Simulation summary

## In1 Pd2 [I4/mmm]
r2SCAN results
signed distance to the hull of all other phases (positive above): 68 meV/atom
density of states at the Fermi level: 0.37 per eV per atom

## Al9 Co2 Sr1 [P6/mmm]
r2SCAN results
mean atomic volume: 17.3 Å^3/atom

## B2 Ir6 Sn5 [P-62m]
PBE results
G-modulus: 59 GPa
tensile modulus: 159 GPa

## Co1 O3 Sr1 [Cmcm]
r²SCAN+U results
net spin moment: 0.00 μ_B/atom
experiment: Co1 O3 Sr1 (cubic perovskite, Pm-3m): saturation moment per atom 0.5 μB